1. InMg<sub>8</sub> (I4/mmm, #139): r²SCAN crystal density 2.54 g/cm^3, E<sub>compound</sub> − E<sub>competing</sub> phases 10 meV atom⁻¹, cohesive energy per atom 1.83 eV per atom, DOS at E<sub>F</sub> 0.36 per eV per atom
2. hexagonal magnesium boron nitride: r²SCAN (remark: without LO-TO splitting) top zone-centre optical mode 1848 1/cm
3. CrGaO<sub>3</sub> (C2/c, #15): r²SCAN shear modulus 80 GPa, tensile modulus 211 GPa
4. Mo<sub>4</sub>Ta (I4/m, #87), (101) surface: r²SCAN workfunction 3.83 eV
5. Y3Ni4Ga4 (Immm): r2SCAN, for the best-conducting or the mean polarisation (remark: above a zero of ε1 at 3.87 eV that is too damped to count) energy ħω_pl of the lowest plasma resonance (highest-conductivity or mean polarisation) 14.41 eV
6. SnSiTe3 (P21/c), temperature: 300: Boltzmann equation in r2SCAN+rVV10 Tr(κ<sub>L</sub>)/3 (r2SCAN, T = 300 K) 0.407 W/(m K), worst-direction phonon thermal conductivity k<sub>ph</sub> at 300 K (Boltzmann transport, r2SCAN) 0.27 W/(m K), lattice thermal conductivity anisotropy ratio κ<sub>max</sub>/κ<sub>min</sub> at 300 K (BTE, r2SCAN) 2.35, r2SCAN average phonon linewidth-to-frequency ratio at 300 K 2.9 %, wave-like tunneling fraction of the lattice thermal conductivity at 300 K from the Boltzmann transport equation with r2SCAN 18.69 %
7. Ta2Sn (I4/mmm): vdW-DF3-opt2 heat of formation -0.02 eV per atom
8. Bi4O7 (P-1): HSE06 theoretical band gap E<sub>g</sub> 2.40 eV; vs experiment: band gap 1.89 eV (optical gap quoted from earlier work)
9. Al2Mo3O12 (Pbcn): Meep, on r2SCAN with the gap of HSE06 wire-grid polarizer extinction ratio at 193 nm 51.7 dB, transmittance of the wire-grid polariser at a wavelength of 193 nm 27 %
10. AlInZr (I4<sub>1</sub>/amd, #141): rev-vdW-DF2 volume per atom 19.9 Å3/atom
11. MgBiO<sub>3</sub> (R3, #146): r²SCAN bulk modulus B<sub>0</sub> 123 GPa
12. ZrPdGe (Pnma): r²SCAN blueshift of the highest-frequency Raman-active mode under 1% linear compression 15.1 1/cm